At the PBE+D3(BJ) level, ZrPI (No. 156) shows an elastic stiffness constant C13 of 7.92 GPa, an elastic stiffness constant C33 of 49.55 GPa, an elastic stiffness constant C44 of 14.71 GPa and a Voigt-Reuss-Hill Poisson ratio ν_VRH of 0.203.
At the PBE+U level, Eu3In4Si6 (No. 164) shows a cell volume per atom of 25 Å3/atom.
At the PW91 level, Pd4GeSi3 (Pm) shows a cell volume per atom of 16 Å3/atom.
According to PBE, NaLaZr2O6 (No. 121) (biaxially strained by +2% in the (001) plane) has a cell volume per atom of 14 Å3/atom.
At the PBEsol level, lanthanum copper oxytelluride (No. 129) shows a lowest zone-centre optic mode frequency (negative when imaginary) of 23.68 cm-1.
At the PBE level, HfZr2GeO8 (No. 115) (remark: doubtful: it includes the strain energy of another functional's geometry) shows a heat of formation of -2.8 eV atom⁻¹.
According to PBEsol, wurtzite GaAs (P63mc) (on the lattice of AlAs) has an incompressibility of 65 GPa. When unstrained GaAs (F-43m) is measured, the bulk modulus is 75.5 GPa (300 K, adiabatic).
According to WC, cubic PbTiO3 (Pm-3m) has a calculated lowest direct band-gap energy E_dir of 1.617 eV.
At the r2SCAN level, MnRh (No. 221) shows a total magnetic moment per atom of 2.1 μ_B/atom.
According to PBEsol, CaFe2PAs (No. 107) has a unit-cell parameter a of 3.867 Å, a c of 9.984 Å, a density ρ of 5.730 g/cm³, an average nearest-neighbor distance ⟨dNN⟩ of 2.378 Å, a minimum first-shell distance around P of 2.182 Å and a longest P–neighbour distance in the first coordination sphere of 2.182 Å.
According to MACE-MPA-0 (machine-learned potential), CdVO3 (No. 65) has a cell volume per atom of 17 Å3/atom. As measured, CdVO3 (Pnma) has a volume of 13.39 Å³/atom (diffraction).
At the r2SCAN level, Ba3CaP2O (No. 123) shows a calculated electronic band gap of 0.0 eV.
According to SCC-DFTB (tight binding), Si (I-43m) has a cell volume per atom of 22 Å3/atom. Experimentally, Si (Fd-3m) has a volume of 20.02 Å³/atom (298 K, diffraction).
At the PBE level, ordered Si0.5Ge0.25Sn0.25 (No. 156) (biaxially strained by -2% in the (0001) plane) shows a unit-cell parameter a of 4.033 Å, a c of 6.853 Å, a density ρ of 4.258 g/cm³, an average nearest-neighbor distance ⟨dNN⟩ of 2.467 Å, a minimum first-shell distance around Ge of 2.437 Å and a longest Ge–neighbour distance in the first coordination sphere of 2.458 Å.
According to PBE, Li2ZrMoO4 (No. 187) (under biaxial strain of +3% in the (0001) plane, other dimensions fixed) has an average DOS within approximately ±0.2 eV of the Fermi level of 0.518 states/eV per atom.
At the PBE level, Mo (Im-3m) (+1.6% biaxial strain in the (001) plane) shows an average DOS within approximately ±0.2 eV of the Fermi level of 0.638 states/eV per atom, a Fermi velocity averaged over the Fermi surface of 7.636 10⁵ m/s, a total energy per atom referenced to zero strain of 12.74 meV atom⁻¹ and a half-trace of the in-plane stress tensor (compression negative) of 7.897 GPa.
At the LDA level, cesium arsenide (No. 225) shows a cell volume per atom of 38 Å3/atom. As measured, Cs3As (P63cm) has a volume of 46.77 Å³/atom (293 K, diffraction).
At the SCAN level, TaMoN2 (Imm2) shows an average DOS within approximately ±0.2 eV of the Fermi level of 0.339 states/eV per atom and a Fermi velocity averaged over the Fermi surface of 5.054 10⁵ m/s.
At the r2SCAN+rVV10 level, lead(II) sulfide (No. 63) shows a calculated lowest direct band-gap energy E_dir of 1.459 eV. In experiments on PbS (rocksalt, Fm-3m), the smallest direct gap is 0.41 eV (300 K, direct).
According to GFN1-xTB (tight binding), PbSi7C8 (No. 156) (under 16 GPa) has a cell volume per atom of 11 Å3/atom.
According to rigid-ion Morse (force field), SnGe2O6 (No. 5) has a Hill-averaged shear modulus GH of 13.58 GPa, a modulus of elasticity (Hill average) of 27.85 GPa, a Voigt-Reuss-Hill Poisson ratio ν_VRH of 0.025, an isotropic aggregate VP of 2.759 km s⁻¹, a transverse acoustic velocity vT in polycrystalline form of 1.926 km s⁻¹ and an elastic-constant Debye temperature TD of 237.1 K.
According to PET-MAD-S 1.6 (machine-learned potential), ZrNbCN (R3m) (+3% uniaxial strain along [11-20], other dimensions held) has a total energy per atom referenced to zero strain of 13.66 meV atom⁻¹ and a uniaxial stress (+ tensile, − compressive) of 11.90 GPa.
According to MACE-MPA-0 (machine-learned potential), RuNi3SiGe3 (No. 6) has a cell volume per atom of 14 Å3/atom.
According to r2SCAN, HfZr2NbO8 (Cm) (remark: doubtful) has an average DOS within approximately ±0.4 eV of the Fermi level of 0.253 states/eV per atom.